Calculated properties

r2SCAN+U gives CdCrO(PO4) (C2/c) a mean atomic volume of 11 Å^3/atom.
r2SCAN0 gives HfMoO4 (Cmmm) (remark: the magnetic order is undecided) a highest magnetic moment on any atom of 1.12 μB, a magnetic polarization J of 0.33 T and an energy by which FM order is favored over the best competing order of 0.0 meV per magnetic atom.
r2SCAN predicts that a (110) slab of Hf2NbIn (Fm-3m) has a surface energy per unit area of 1.8 J/m^2.
the RPA on the volume (on r2SCAN's orbitals) gives Li2MgHfO4 (I-4m2) a V0 (RPA) of 9.76 Å^3/atom.
r2SCAN gives VCr2C2 (Cmcm) a mean atomic volume of 10 Å^3/atom. Experimentally, it has a volume of 9.27 Å³/atom (diffraction).
r2SCAN predicts that TlSrF5 (C2/c) has an E_f of -3.0 eV atom⁻¹.
the RPA on formation and cohesion (on r2SCAN's orbitals) gives D019 Ti3In (P63/mmc) (remark: from hcp Ti and fcc In) an energy of formation from the elements within the RPA of -0.17 eV atom⁻¹.
r2SCAN gives BaTiOF4 (Pbcm) a density of 4.70 g/cc, an E_compound − E_competing phases of -25 meV atom⁻¹ and a cohesive energy per atom of 5.78 eV atom⁻¹.
r2SCAN predicts that Sc2Pt (Pnma) has a mean atomic volume of 20 Å^3/atom. As measured, Sc2Pt (Pnma) has a volume of 20.24 Å³/atom (diffraction).
r2SCAN gives iron mononitride (F-43m) a bulk modulus B0 of 168 GPa. As measured, FeN (P63/mmc) has a bulk modulus of 185 GPa (single crystal, single-crystal synchrotron XRD in a diamond anvil cell).
r2SCAN gives scheelite-type YVO4 (I41/a) an E_f of -3.3 eV atom⁻¹.
r2SCAN predicts that Mn3Co4Ge (I4/mmm) has a highest magnetic moment on any atom of 3.09 μB, a magnetic polarization J of 1.65 T, an absolute value of the spin polarization at EF of 91 % and an energy by which FM order is favored over the best competing order of 105 meV per magnetic atom.